Simulation summary

Task: estimate the HSE12s+SOC result for the (100) surface plane of ZrIr₂In [I4/mmm] (6.4 Å film).
Answer: work function Φ 4.15 eV

Task: estimate the r²SCAN+D3(BJ) result for HfZr₂Se₃TeS₂ [Cm].
Answer: enthalpy of formation -1.57 eV/atom

Task: estimate the DFT (LDA) result for Hgᵢ (q = 0) in CdHg₆Te₇ [R3m] (42-atom cell, from the pure elements) (remark: doubtful: it includes the strain energy of another functional's geometry).
Answer: E_form 1.25 eV

Q: What does DFT (PBEsol) give for nickel molybdate [Cmcm]?
A: The cell volume per atom is 12.3 A^3/atom.

Q: What does r²SCAN+SOC give for the (010) surface of SnSi3C [Imm2] (7.5 Å film)?
A: The work function Φ is 4.72 eV.

Q: What does rVV10 give for a neutral Li interstitial in Ta2Sn3Se10 [P-3m1] (45-atom cell, from the pure elements)?
A: The E_form is -1.57 eV.

Task: estimate the mTASK result for the (100) surface plane of YRhAu₂ [I4/mmm] (8.0 Å film).
Answer: electronic density of states near the Fermi level (within about 0.2 eV) 0.475 states/eV per atom

Q: What does r²SCAN+D3(BJ) give for Va_O (q = 0) (site 2 of 8) in Mg₄CdZn₃O₈ [P3m1] (48-atom cell, from the pure elements)?
A: The E_form is 5.14 eV.

Task: estimate the B1WC result for Sc substituting for Ag in chalcopyrite AgInSe2 [I-42d] (1 in 10) (remark: doubtful: a hybrid seldom loses a moment, so this one has probably kept a false state from its start).
Answer: computed widest band gap in the vicinity of the Fermi level 0.439 eV, total spin moment per cell 0.000 μ_B and maximum site-projected spin moment 0.000 μ_B
In the lab, undoped AgInSe2 (chalcopyrite, I-42d) shows a band gap of 1.22 eV (13 K, optical absorption).

Q: What does DFT (PBEsol) give for Ni_Au (site 1 of 2) in Au₄InSb [P2/c] (1 in 16)?
A: The lattice parameter a is 7.056 Å, the unit cell dimension b is 6.459 Å, the length of lattice vector c is 5.503 Å, the doped-site bond distance d_avg, averaged over the 9 nearest neighbours is 2.755 Å and the ΔV_atom/V_atom is -1.839 %.

Task: estimate the DFT (PBEsol) result for a (11-20) film of Ti₂InN (about 9 Å thick (on the ordered crystal's own axes), with Ga for the outermost In).
Answer: mean distance to the closest neighbouring atom 2.222 Å, thickness t measured between outermost atomic centres 7.430 Å and distance from a substituted site to the nearest host atom in the film 2.858 Å

Q: What does PET-OMat-S (machine-learned potential) give for Ti₆CSb₂ [Fm-3m]?
A: The elastic constant C44 is 72.48 GPa and the Poisson's ratio (Voigt–Reuss–Hill average) is 0.371.

Task: estimate the DFT (PBEsol) result for Sc₄Rh₅In [P4/mmm].
Answer: enthalpy of formation -0.91 eV/atom

Q: What does HISS give for a (001) film of yttrium oxide (about 13 Å thick, with Lu for the outermost Y)?
A: The computed band-gap energy is 4.62 eV.

Q: What does DFT (r2SCAN) give for K₃MoSe₄ [I-43m]?
A: The lattice parameter a is 7.979 Å, the theoretical density is 3.459 g/cm3, the mean distance to the closest neighbouring atom is 2.707 Å and the average distance from K to its 4 nearest neighbors is 3.258 Å.

Q: What does DFT (LDA) give for the (001) surface plane of SrGeN₂ [P2₁/c] (5.2 Å film)?
A: The electron affinity is 2.24 eV.